Compound; Symmetry; Case; Functional; Remark; Result; observed
LaYNb2O8; P2; -; PET-OMat-S (machine-learned potential); -; volume 13.4 Å³/atom; -
YCuOS; Pmm2; -; r²SCAN; -; volume 17.1 Å³/atom; -
Ba2SrSi6; P-3m1; +1.5% biaxial strain in the (10-10) plane; GGA-PBEsol; -; "density of states within about 0.2 eV of the Fermi level 0.298 states/eV per atom; energy relative to the unstrained cell 2.988 meV/atom; mean in-plane stress, positive in tension 1.378 GPa"; -
Rb2Mg8YLuSb8; C2/m; -2% biaxial strain in the (001) plane; GGA-PBEsol; -; volume 28.2 Å³/atom; -
Sr2ZrSnO6; #225; -; r²SCAN; -; volume 13.8 Å³/atom; -
Ag2HOI; Pnma; -; GGA-PBEsol; without LO-TO splitting; highest zone-center phonon 3557 cm-1; -
SnSSe; #186; (0001) biaxial strain, ε = +1.6%; PBE+D3(BJ); -; volume 24.3 Å³/atom; -
ScZnInO4; #160; -; SevenNet-l3i5+D3(BJ) (machine-learned potential); -; "shear modulus (Hill average) 49.59 GPa; Young's modulus (Hill average) 133.5 GPa; elastic constant C11 228.1 GPa; elastic constant C12 140.7 GPa; elastic constant C13 90.40 GPa; elastic constant C33 214.2 GPa"; -
2H-tin disulfide; #164; (0001) biaxial strain, ε = -2.4%; PBE+D3(BJ); -; "lattice constant a 3.579 Å; lattice constant c 5.914 Å; density 4.627 g/cm³; mean distance to the nearest neighbour 2.559 Å; shortest distance from S to its first shell of neighbours 2.559 Å; longest distance from S to its first shell of neighbours 2.559 Å"; "unstrained SnS2 (hexagonal, P-3m1): density = 4.51 g/cm³; unstrained SnS2 (trigonal layered, P-3m1): a = 3.646, c = 5.893 Å (single crystal, single-crystal XRD)"
FeO (iron(II) oxide); #119; 6 GPa; WC; -; "density of states within about 0.4 eV of the Fermi level 0.903 states/eV per atom; largest spin moment on one atom 1.827 μB"; FeO (Fm-3m): ordered moment = 4.03 μB (for Fe, for the composition Fe₀.₉₉O, at 8 K, by neutron diffraction, on a powder)
LiInSe2 (lithium indium diselenide); #115; -; GGA-PBEsol; -; "hole mass (harmonic mean over directions) 0.390 m_e; shear modulus (Hill average) 13.71 GPa; Young's modulus (Hill average) 36.46 GPa; elastic constant C11 70.28 GPa; elastic constant C12 16.84 GPa"; -
LiCuIn2Se4; I-4; -1.2% biaxial strain in the (001) plane; PBE+D3; -; calculated smallest direct gap 0.395 eV; unstrained LiCuIn2Se4 (alloy, I-42d): band gap = 1.5 eV
Cu2NCl; #156; -; GGA-PBE; -; "density of states within about 0.2 eV of the Fermi level 0.943 states/eV per atom; mean Fermi velocity 2.180 10⁵ m/s; spin polarisation near the Fermi level -23.87 %; largest spin moment on one atom 0.160 μB"; -
Li2TaNbO6; C2; +0.75% biaxial strain in the (001) plane; HSE06@PBE; -; calculated smallest direct gap 5.885 eV; -
Co5Cu3; #42; (010) biaxial strain, ε = -1.5%; revPBE; -; magnetic moment 1.00 μB/atom; -
TaNbN2; Pmm2; -; GGA-PBE; -; volume 10.9 Å³/atom; -
Co3Ni2Si10; #12; uniaxially strained by -1% along [100]; GGA-PBEsol; -; "density of states within about 0.4 eV of the Fermi level 0.219 states/eV per atom; energy relative to the unstrained cell 1.008 meV/atom; uniaxial stress, positive in tension -2.565 GPa"; -
Au2Cu2In3Sn; Pmm2; +2% biaxial strain in the (010) plane; GGA-PBE; doubtful; "density of states within about 0.2 eV of the Fermi level 0.315 states/eV per atom; energy relative to the unstrained cell 1.481 meV/atom"; -
CuPt-ordered GaAlAs2; -; uniaxially strained by -1.5% along [0001]; GGA-PBEsol; without LO-TO splitting; highest zone-center phonon 365 cm-1; -
rutile hafnium oxide; -; +2% biaxial strain in (001), no Poisson relaxation; LAK; -; calculated band gap 4.43 eV; unstrained HfO2 (phase not stated): band gap = 5.9 eV
Hg2ZnS3; C2; on the lattice of Hg2ZnSe3; HSE06@PBE; -; calculated band gap 2.12 eV; -
Ag2ClBr; R-3m; +3% biaxial strain in the (0001) plane, other dimensions held; PET-OMat-S (machine-learned potential); -; "energy relative to the unstrained cell 10.62 meV/atom; mean in-plane stress, positive in tension 2.251 GPa"; -
TaMnB4; #186; in the ferromagnetic phase; GGA-PBEsol; -; "density of states within about 0.4 eV of the Fermi level 0.394 states/eV per atom; spin polarisation near the Fermi level 17.94 %; largest spin moment on one atom 1.300 μB"; -
PtPdGe; P-62m; -; GGA-PBE; -; density of states within about 0.2 eV of the Fermi level 0.243 states/eV per atom; -
ReGa3; #136; -; GGA-PBE; -; density of states within about 0.4 eV of the Fermi level 0.497 states/eV per atom; -
TiO2 (titanium dioxide); #137; -; r²SCAN; -; energy relative to the P21/c structure 80.59 meV/atom; -
SrAg4AsSb; #160; uniaxially strained by -1.6% along [0001]; GGA-PBEsol; -; volume 21.1 Å³/atom; -
MgCdTe2; #156; +1.5% biaxial strain in (0001), no Poisson relaxation; HSE06@PBE; -; calculated band gap 2.00 eV; -
Co3Mn; Pm-3m; -0.5% biaxial strain in the (001) plane; GGA-PBEsol; doubtful; volume 10.0 Å³/atom; -
Al4HfZrC5; #160; (0001) biaxial strain, ε = -0.75%; r²SCAN; -; "density of states within about 0.4 eV of the Fermi level 0.146 states/eV per atom; energy relative to the unstrained cell 2.124 meV/atom; mean in-plane stress, positive in tension -3.854 GPa"; -
GeZr2O6; #5; ε = +1.5% along [001], all other strain components zero; HSE06@PBE; -; calculated band gap 6.16 eV; -
AgYSTe; #160; fixed AgInSTe cell; GGA-PBEsol; -; "mean distance to the nearest neighbour 2.746 Å; mean distance from the Y site to its 6 nearest neighbours 2.850 Å"; -